According to PBEsol, tetragonal BBa2Cl17Zr6 (No. 87) (P = 1.5 GPa) has a mean atomic volume of 23 A^3/atom. When BBa2Cl17Zr6 (I4/m) at ambient pressure is measured, the volume is 25.01 Å³/atom (diffraction).
According to PBEsol, rhombohedral BiAlO3 (R3c) has a mean atomic volume of 11 A^3/atom.
According to PET-OMAD-S+D3(BJ) (machine-learned potential), orthorhombic Cl4Se (No. 19) has a mean atomic volume of 24 A^3/atom. In the lab, Cl4Se (C2/c) shows a volume of 27.18 Å³/atom (diffraction).
According to MACE-MPA-0 (machine-learned potential), monoclinic O3SnZn (No. 12) (-3% [001] uniaxial strain) has a mean atomic volume of 13 A^3/atom.